Calculated properties

[HSE06] TiRh₂Ge₂ (I4/mmm, no. 139): bulk elastic modulus = 176 GPa
[MACE-MPA-0 (machine-learned potential)] Ga₂SeTe₂ (Cc, no. 9), (010) in-plane biaxial strain of -0.5%: strain energy per atom = 0.244 meV atom⁻¹, average of the two in-plane principal stresses (tension taken as positive) = -0.255 GPa
[LDA] LiSrP (P4/nmm, no. 129): average volume per atom = 20.6 Å³ per atom
[PBEsol] Ca₂PoTe (P4/mmm, no. 123): average volume per atom = 32.4 Å³ per atom
[PET-OMat-S (machine-learned potential)] Ag₂BiAsO₆ (C2, no. 5), [100] axis strained uniaxially by +1.2%: strain energy per atom = 0.757 meV atom⁻¹, uniaxial tensile stress (negative in compression) = 1.413 GPa
[r²SCAN+D4] delafossite copper(I) aluminate (R3̄m, no. 166), [112̄0] axis strained uniaxially by +0.8% (remark: without LO-TO splitting): top zone-centre optical mode = 778 cm-1 [measured: unstrained CuAlO2 (delafossite, R-3m): highest zone-centre phonon = 767 cm⁻¹ (powder, Raman spectroscopy)]
[PBEsol] TaH (Cccm): average volume per atom = 10.0 Å³ per atom
[PBEsol] Ba₂CoO₃ (Immm, no. 71): N(E) within ~0.4 eV of EF = 0.570 states/eV per atom, DOS spin polarization near EF = -79.58 %, maximum phonon frequency at Γ (simulation cell) = 468.0 cm-1, highest spin magnetic moment among all atomic sites = 1.299 μB
[r2SCAN] ordered ZnS₀.₂₅Se₀.₇₅ (P3m1, no. 156), (0001) in-plane biaxial strain of -0.5%: a-axis lattice constant = 3.932 Å, lattice parameter c = 13.02 Å, theoretical density = 5.054 g/cm³, mean NN distance = 2.400 Å, d_min(S–first shell) = 2.336 Å, longest S–neighbour distance in the first coordination sphere = 2.380 Å
[LDA] molybdenum diarsenide (MoAs₂) (C2/m, no. 12), [001] axis strained uniaxially by +3%: N(E) within ~0.2 eV of EF = 0.338 states/eV per atom
[r2SCAN] ordered Ga₀.₂Al₀.₈Sb (I4̄, no. 82): reciprocal of the direction-averaged inverse hole effective mass = 0.177 m_e
[r2SCAN] SrPbCu₂As₂ (P3̄m1, no. 164): theoretical density = 7.237 g/cm³, mean NN distance = 2.679 Å, a-axis lattice constant = 4.194 Å, lattice parameter c = 8.611 Å, mean bond length between the Pb site and its 12 nearest neighbours = 3.213 Å
[r2SCAN] HfRh2Zn (Fm-3m): theoretical density = 12.37 g/cm³, mean NN distance = 2.696 Å, a-axis lattice constant = 6.227 Å, mean bond length between the Hf site and its 12 nearest neighbours = 2.835 Å
[OFR2] Cs₄Mg₂Cd₂As₃P (Fmm2, no. 42): calculated VBM–CBM gap = 0.88 eV
[r2SCAN] Mg2Si (Fm-3m), +1% biaxial strain in the (111) plane: calculated VBM–CBM gap = 0.40 eV [measured: unstrained Mg2Si (Fm-3m): band gap = 0.77 eV (extrapolated to 0 K)]
[HSE12] Nb₄W (I4/m, no. 87) (remark: doubtful: the k-mesh, or the interpolation on it, may be too coarse; without LO-TO splitting): top zone-centre optical mode = 221 cm-1